Calculated properties

Task: estimate the HISS result for Mo2WRu3Ni6 (C2/m) (-2.4% biaxial strain in the (001) plane).
Answer: V/N 11.8 Å3/atom

Task: estimate the OFR2 result for ScLa$_{2}$Y intermetallic (P4/mmm, tetragonal).
Answer: V/N 32.3 Å3/atom

Experiment gives unstrained VPd2 (Immm) a volume of 14.18 Å³/atom (diffraction).
Q: What does mBEEF give for VPd$_{2}$ intermetallic (Immm, orthorhombic) (uniaxially strained by -1.6% along [001])?
A: The V/N is 13.9 Å3/atom.

Q: What does DFT (PBEsol) give for Ti$_{2}$IrAl$_{2}$ intermetallic (P$\bar{1}$, triclinic) (remark: doubtful: it relaxed to a cell whose proportions differ from the given one's by over 8%)?
A: The V/N is 15.0 Å3/atom.

Task: estimate the DFT-LDA result for PtAg intermetallic (P6$_{3}$/mmc, hexagonal).
Answer: V/N 15.2 Å3/atom

Q: What does r2SCAN meta-GGA give for MgLa$_{4}$Ga intermetallic (P4/mmm, tetragonal)?
A: The V/N is 31.4 Å3/atom.

Task: estimate the PET-OMat-S (machine-learned potential) result for the lithium sodium indium chloride Li$_{2}$NaInCl$_{6}$ (R3, rhombohedral).
Answer: V/N 22.9 Å3/atom

Task: estimate the PET-OMat-S (machine-learned potential) result for GeO (P2$_{1}$3, cubic).
Answer: V/N 15.1 Å3/atom

Q: What does r2SCAN+D4 give for ordered K$_{0.5}$Rb$_{0.5}$BrF (I4mm, tetragonal)?
A: The V/N is 25.0 Å3/atom.

Q: What does PET-OMAD-S+D3(BJ) (machine-learned potential) give for the zinc lead telluride Zn$_{2}$Pb$_{3}$Te$_{5}$ (I$\bar{4}$m2, tetragonal)?
A: The V/N is 36.4 Å3/atom.

Experiment gives unstrained GeTe (Fm-3m) a volume of 26.81 Å³/atom (diffraction).
Q: What does DFT-LDA give for α-GeTe (R3m) (+0.5% uniaxial strain along [1-100])?
A: The V/N is 26.1 Å3/atom.

Q: What does DFT (PBEsol) give for Ba$_{4}$Bi$_{3}$SbO$_{10}$ (P1, triclinic)?
A: The V/N is 18.1 Å3/atom.

Q: What does DFT (PBEsol) give for the niobium nickel silicide NbNi$_{2}$Si$_{2}$ (I4/mmm, tetragonal)?
A: The V/N is 12.7 Å3/atom.

Task: estimate the r2SCAN+rVV10+SOC result for LaH2I (P-3m1).
Answer: V/N 20.8 Å3/atom

Q: What does PET-OMAD-S (machine-learned potential) give for chalcopyrite MgSiAs$_{2}$?
A: The V/N is 23.4 Å3/atom.

Q: What does DFT-LDA give for Hg$_{3}$SSe$_{2}$ (P3m1, trigonal) (uniaxially strained by -1.6% along [11$\bar{2}$0])?
A: The V/N is 26.9 Å3/atom.

In the lab, Mg2V2O7 (P-1) shows a volume of 12.13 Å³/atom (diffraction).
Task: estimate the r2SCAN meta-GGA result for the magnesium vanadium oxide Mg$_{2}$V$_{2}$O$_{7}$ (C2/m, monoclinic).
Answer: V/N 12.0 Å3/atom

Task: estimate the optPBE-vdW result for ordered Hf$_{0.25}$Zr$_{0.5}$Ti$_{0.25}$O$_{2}$ (P$\bar{4}$2m, tetragonal) ((100) biaxial strain, ε = +1%).
Answer: V/N 11.2 Å3/atom

Q: What does MACE-MPA-0 (machine-learned potential) give for VMnCd (I4mm)?
A: The V/N is 15.2 Å3/atom.

Task: estimate the DFT (PBEsol) result for YNi$_{4}$Cu intermetallic (F$\bar{4}$3m, cubic).
Answer: V/N 12.9 Å3/atom

Task: estimate the SevenNet-0 (machine-learned potential) result for In$_{5}$NP$_{4}$ (R3m, rhombohedral) (uniaxially strained by -1.5% along [0001]).
Answer: V/N 23.9 Å3/atom

Q: What does DFT-LDA give for the magnesium lead tin sulfide MgPb$_{2}$SnS$_{4}$ (P2/m, monoclinic) (uniaxially strained by -1.2% along [100])?
A: The V/N is 22.5 Å3/atom.

Task: estimate the SCAN+rVV10 result for Zn2BiSbO6 (R-3).
Answer: V/N 13.0 Å3/atom

Task: estimate the PET-OMAD-S+D3(BJ) (machine-learned potential) result for CdGaAsS (R3m, rhombohedral).
Answer: V/N 22.9 Å3/atom

Q: What does DFT (PBEsol) give for the rubidium sodium zinc oxide RbNaZnO$_{2}$ (C2/m, monoclinic)?
A: The V/N is 15.7 Å3/atom.

In the lab, V3Ge (Pm-3n) shows a volume of 13.69 Å³/atom (diffraction).
Q: What does HSE06 hybrid DFT give for A15 V3Ge (Pm-3n)?
A: The V/N is 13.1 Å3/atom.

Task: estimate the optB88-vdW result for W2Sn2Te5Se3 (Pm).
Answer: V/N 29.7 Å3/atom

Task: estimate the DFT (PBEsol) result for SrAgSCl (P4/nmm, tetragonal).
Answer: V/N 22.0 Å3/atom

Q: What does PET-MAD-S 1.6 (machine-learned potential) give for Ca$_{2}$ZnC$_{3}$N$_{6}$ (C2/m, monoclinic) (pressurized to 16 GPa)?
A: The V/N is 11.0 Å3/atom.

Task: estimate the DFT (PBEsol) result for RhPdCuAl (F-43m) (at 3 GPa).
Answer: V/N 12.9 Å3/atom

Q: What does r2SCAN+rVV10 give for the nickel telluride Ni$_{2}$Te (P6$_{3}$/mmc, hexagonal)?
A: The V/N is 15.3 Å3/atom.

Task: estimate the DFT (PBEsol) result for inverse perovskite La$_{3}$InO (pressurized to 1 GPa).
Answer: V/N 24.8 Å3/atom